First-principles data

Compound  Space group  measured  Theory  Volume per atom [Å^3/atom]
Nb4Na2O11  C2/m, no. 12  Nb4Na2O11 (C2/c): volume = 12.01 Å³/atom (diffraction)  r²SCAN  11.8